{"formula": "Sr2TiNbO6", "sg": "Fm-3m, #225", "xc": "SevenNet-0 (machine-learned potential)", "bulk modulus [GPa]": 161}
{"formula": "TaGa2Al", "sg": "I-4m2, #119", "case": "(100) facet, 7.6 Å thick", "xc": "PBEsol", "mean distance to the nearest neighbour [Å]": 2.672, "distance between the film's outermost nuclei [Å]": 5.963, "shortest distance between two atoms [Å]": 2.626}
{"formula": "SnGe4Si4C3", "sg": "Cm, #8", "xc": "PBE", "calculated band gap [eV]": 0.00}
{"formula": "WGeSn", "sg": "C2/m, #12", "case": "(100) facet, 4.3 Å thick", "xc": "r2SCAN", "density of states within about 0.2 eV of the Fermi level [states/eV per atom]": 1.125}
{"formula": "Ge3N4", "sg": "I-43d, #220", "xc": "r2SCAN", "Vickers hardness (empirical estimate) [GPa]": 16.91, "longitudinal speed of sound in a polycrystal [km/s]": 7.851, "transverse speed of sound in a polycrystal [km/s]": 4.405, "elastic Debye temperature [K]": 651.2, "experiment": "Ge3N4 (Fd-3m): Vickers hardness = 25 GPa (load 5 N)"}
{"formula": "WMoSe2Te2", "sg": "Pm, #6", "case": "two-dimensional structure, 2 monolayers", "xc": "PBEsol", "remark": "doubtful", "electron affinity [eV]": 3.83}
{"formula": "Na6MnCl8", "sg": "Fm-3m", "case": "Mg substituting for Na, 16.7% Mg", "xc": "LDA", "remark": "doubtful: the moment doesn't fit the electron count, so bands are partly filled on this k-mesh", "net spin moment of the cell [μB]": 4.455, "largest spin moment on one atom [μB]": 3.895}
{"formula": "Ag2In", "sg": "R3m, #160", "case": "(11-20) facet, 6.1 Å thick", "xc": "r2SCAN", "remark": "doubtful", "density of states within about 0.2 eV of the Fermi level [states/eV per atom]": 0.392}